Calculated properties

Calculations on Tl2Pb2CuO6 (I4/mmm, No. 139) (under 2.5 GPa) with r2SCAN meta-GGA yield an average DOS within approximately ±0.4 eV of the Fermi level of 0.094 states/eV per atom.
Calculations on Ni (Fm-3m) (spins alternating (001) planes) with DFT-LDA yield a volumetric mass density of 9.767 g/cc and an avg. NN distance r_NN of 2.416 Å. Experimentally, Ni (fcc, Fm-3m) has a density of 8.9 g/cm³ (298 K).
With r2SCAN meta-GGA, we obtain for ordered HgS0.5Te0.5 (P63mc, No. 186) a cell volume per atom of 30.8 Å3/atom.
Calculations on Au2Cu (P63/mmc, No. 194) with DFT (PBEsol) yield an average DOS within approximately ±0.2 eV of the Fermi level of 0.293 states/eV per atom.
Calculations on AuCdPb8 (C222, No. 21) with DFT (PBE) yield a cell volume per atom of 31.0 Å3/atom.
Calculations on Co3PdPt3 (R3, No. 146) with LAK yield an average DOS within approximately ±0.2 eV of the Fermi level of 0.563 states/eV per atom, an electron spin polarization in an energy window around E_F of -55.85 % and a largest local magnetic moment (spin contribution) of 2.197 μB.
With r2SCAN+D4, we obtain for ordered GaTe0.5Se0.5 (P3m1, No. 156) (biaxially strained by +1.6% in the (0001) plane) a calculated band gap E_g of 0.52 eV. As measured, GaTe0.5Se0.5 (alloy, monoclinic, C2/m) has a band gap of 1.8 eV (nanostructure, photoluminescence).
With r2SCAN meta-GGA, we obtain for MnNiS2 (R-3m) (remark: doubtful: it includes the strain energy of another functional's geometry) an enthalpy of formation of -0.58 eV per atom.
With DFT (PBEsol), we obtain for BaPbZr2O6 (P4/mmm, No. 123) a calculated lowest direct bandgap of 3.307 eV.
With r2SCAN+D3(BJ), we obtain for Ta2MoReS8 (Cm, No. 8) a cell volume per atom of 18.4 Å3/atom.
Calculations on Al5As3Sb2 (C2) with DFT (PBE) yield an average distance from the Al site to its 4 nearest neighbors of 2.570 Å.
With DFT (PBE), we obtain for TiAl4 (R-3m, No. 166) a ρ × λ parallel to the c axis of 25.08 10⁻¹⁶ Ω m².
With r2SCAN+D3(BJ)-ATM, we obtain for SnPt3SSe7 (P3m1, No. 156) (remark: doubtful: it includes the strain energy of another functional's geometry) an enthalpy of formation of -0.45 eV per atom.
With DFT (PBE), we obtain for HgZnSeTe (R3m) (-3% uniaxial strain along [0001]) a min. optical phonon freq. at Γ (imag. as negative) of 28.76 1/cm.
With DFT (PBEsol), we obtain for ordered Ta0.5Nb0.5Mo (P2/m, No. 10) (+3.6% [100] uniaxial strain, lateral dimensions fixed) an average DOS within approximately ±0.2 eV of the Fermi level of 0.685 states/eV per atom, a mean Fermi speed of 5.939 10⁵ m/s, an energy difference ΔE with respect to the unstrained lattice of 17.49 meV per atom and a σ (uniaxial, tension positive) of 9.664 GPa.
With PET-OMAD-S (machine-learned potential), we obtain for W5Mo2C7 (Cm, No. 8) (remark: without LO-TO splitting) an ω_max(Γ) of 677 1/cm.